Computed values

| Formula | Space group | System | Method | Remark | Result | measured |
|---|---|---|---|---|---|---|
| orthorhombic MnFe$_{2}$Co$_{4}$Ni$_{5}$ | Pmm2, No. 25 | -0.8% (001) biaxial strain | DFT (PBE) | - | lattice constant a 3.506 Å; lattice constant b 3.525 Å; lattice constant c 10.77 Å; density 8.684 g/cm³; mean distance to the nearest neighbour 2.486 Å; shortest distance from Ni to its first shell of neighbours 2.486 Å | - |
| monoclinic FeCo$_{3}$Ni | Cm, No. 8 | -0.75% (001) biaxial strain | DFT (PBEsol) | - | density of states within about 0.2 eV of the Fermi level 1.021 states/eV per atom; spin polarisation near the Fermi level -64.78 %; largest spin moment on one atom 2.461 μB; energy relative to the unstrained cell 1.346 meV/atom; mean in-plane stress, positive in tension -2.736 GPa | - |
| rhombohedral TiW$_{2}$Si$_{2}$C$_{5}$ | R3m, No. 160 | - | MS2 | - | density of states within about 0.2 eV of the Fermi level 0.412 states/eV per atom | - |
| tetragonal CSi$_{3}$ | P$\bar{4}$m2, No. 115 | [100]–[001] shear strain: +2.25% | DFT (LDA) | - | computed band gap 0.0 eV | - |
| hexagonal TaAsBr | P$\bar{6}$m2, No. 187 | - | DFT (LDA) | without LO-TO splitting | highest zone-center phonon 229 cm⁻¹ | - |
| rhombohedral Zn$_{2}$Ga$_{3}$AlO$_{8}$ | R$\bar{3}$m, No. 166 | +0.75% (0001) biaxial strain | DFT (PBE) | - | electron effective mass 0.26 electron masses | - |
| orthorhombic B$_{4}$AlP$_{4}$As | Imm2, No. 44 | - | DFT (PBEsol) | - | volume 13 Å³ per atom | - |
| tetragonal PbZrO$_{3}$ (lead zirconium oxide) | P4mm, No. 99 | - | DFT (r2SCAN) | - | volume 15 Å³ per atom | PbZrO3 (Pbam): volume 14.25 Å³/atom (300 K, diffraction) |